Calculated properties

Al2SeS (R3m) / PET-OMAD-S (machine-learned potential) (remark: without LO-TO splitting) / highest zone-center phonon: 395 cm-1
Al3PAs2 (Imm2, No. 44) / r2SCAN (remark: without LO-TO splitting) / highest zone-center phonon: 423 cm-1
Rb3Bi3Te2SSe3 (Cm, No. 8) / LDA (remark: doubtful: it includes the strain energy of another functional's geometry) / formation energy: -0.71 eV/atom
MgCdZn3S5 (R3m, No. 160) / r2SCAN (remark: doubtful) / mean lattice thermal conductivity at 300 K: 9.517 W/(m K) / lattice thermal conductivity along the c axis at 300 K: 5.195 W/(m K)
CaCd2In (Fm-3m, No. 225) / r2SCAN / density: 6.541 g/cm³ / mean distance to the nearest neighbour: 3.152 Å / lattice constant a: 7.279 Å / mean distance from the Cd site to its 8 nearest neighbours: 3.152 Å
NaCd2GaSe2S2 (Fmm2) / r2SCAN+D3(BJ) / mean electronic relative permittivity: 5.264 / long-wavelength refractive index (mean over directions): 2.294
WTa3Se4Te4 (P3m1, No. 156) / rVV10 / formation energy: -0.37 eV/atom
AgAlSe2 (P3m1), +1.5% uniaxial strain along [1-100] / HSE06 / mean transverse strain: -0.399 %
HfIr2Cu (P4/mmm, No. 123) / LDA / elastic constant C13: 216.2 GPa / elastic constant C33: 372.6 GPa / elastic constant C44: 139.7 GPa / Poisson's ratio (Hill average): 0.306 / longitudinal speed of sound in a polycrystal: 4.838 km/s / transverse speed of sound in a polycrystal: 2.558 km/s
LuScS2O6ClF (Pm) / PBEsol / mean electronic relative permittivity: 3.200 / long-wavelength refractive index (mean over directions): 1.789
CdGaSbSe (R3m, No. 160) / r2SCAN / density: 5.509 g/cm³ / mean distance to the nearest neighbour: 2.566 Å / lattice constant a: 4.328 Å / lattice constant c: 21.34 Å / mean distance from the Sb site to its 4 nearest neighbours: 2.680 Å
aluminum antimonide (AlSb) (F-43m, No. 216), ε_biax = +2.4% in the (110) plane / PET-OMat-S (machine-learned potential) / volume: 31.3 Å³/atom [experiment: unstrained AlSb (F-43m): volume 28.86 Å³/atom (diffraction)]
Mg3AuAg2 (P4/mmm, No. 123) / PET-MAD-S 1.6 (machine-learned potential) / formation energy: -0.36 eV/atom
Nb2BP (P6_3/mmc, No. 194) / PET-OMAD-S (machine-learned potential) / elastic constant C44: 183.3 GPa / Poisson's ratio (Hill average): 0.232 / longitudinal speed of sound in a polycrystal: 7.362 km/s / transverse speed of sound in a polycrystal: 4.347 km/s / elastic Debye temperature: 597.0 K
AgMgInS3 (Cm, No. 8) / r2SCAN / volume: 24.0 Å³/atom
rubidium hexafluorotantalate (RbTaF6) (Fm-3m, No. 225), under uniaxial strain of +1% in the [111] direction / r2SCAN / lattice constant a: 9.440 Å / density: 3.004 g/cm³ / mean distance to the nearest neighbour: 2.020 Å / shortest distance from F to its first shell of neighbours: 1.907 Å / longest distance from F to its first shell of neighbours: 1.907 Å / mean transverse strain: -0.467 %
MgCdZnTeSe2 (Pm) / LDA / calculated band gap: 0.77 eV
Pt2CuAl (I4/mmm, No. 139) / PET-OMAD-S (machine-learned potential) / shear modulus (Hill average): 77.78 GPa / Young's modulus (Hill average): 206.8 GPa / energy relative to the P4/mmm structure: -9.95 meV/atom / Poisson's ratio (Hill average): 0.329 / longitudinal speed of sound in a polycrystal: 4.562 km/s / transverse speed of sound in a polycrystal: 2.303 km/s
CuAgGe4P6 (Cm) / PBEsol / longitudinal speed of sound in a polycrystal: 5.574 km/s / transverse speed of sound in a polycrystal: 3.080 km/s / elastic Debye temperature: 377.5 K
hexagonal Pd2Ge (P-62m, No. 189), ε_biax = +3% in the (0001) plane / PBEsol / density of states within about 0.2 eV of the Fermi level: 0.247 states/eV per atom / energy relative to the unstrained cell: 5.048 meV/atom / mean in-plane stress, positive in tension: 1.617 GPa
Ga3AlN3As (Pm), +1.2% biaxial strain in the (001) plane / r2SCAN / lattice constant a: 5.542 Å / lattice constant b: 3.393 Å / lattice constant c: 5.841 Å / density: 5.339 g/cm³ / mean distance to the nearest neighbour: 2.017 Å / shortest distance from As to its first shell of neighbours: 2.286 Å
PbSiC (P-3m1, No. 164) / HSE06 / lowest optical phonon at the zone centre (negative if imaginary): -27.93 cm⁻¹
molybdenum diarsenide (MoAs2) (C2/m, No. 12), under uniaxial strain of +3% in the [001] direction / PBEsol (remark: without LO-TO splitting) / highest zone-center phonon: 308 cm-1
AgCu8 (I4/mmm, No. 139) / r2SCAN / volume: 12.1 Å³/atom
BeAg2GeO4 (I-4, No. 82) / HISS+SOC / calculated band gap: 3.09 eV
HfRh2Ga (I4/mmm) / PBEsol / lowest optical phonon at the zone centre (negative if imaginary): 137.8 cm⁻¹ / resistivity from phonons at 300 K (in the basal plane): 64.59 μΩ cm / resistivity from phonons at 300 K (along c): 5.430 μΩ cm / electron-phonon coupling constant λ: 0.243 / electrons' mean free path at 300 K: 13.49 nm
AuIn (C2/m, No. 12) / PBEsol / bulk modulus: 50 GPa
BeInAlSe2S2 (C2) / mBEEF (remark: doubtful) / hole mass (harmonic mean over directions): 0.718 m_e
Ga5P3AsSb (R3m, No. 160) / r2SCAN / calculated band gap: 0.20 eV
Sc2ZnAl3 (R-3m), +1.5% biaxial strain in the (0001) plane / PBEsol / lowest optical phonon at the zone centre (negative if imaginary): 109.9 cm⁻¹
ordered Ba0.5Ca0.5Se (R-3m, No. 166) / r2SCAN / volume: 31.2 Å³/atom
Zn3TeN4 (I-42m, No. 121) / PBEsol / elastic Debye temperature: 469.8 K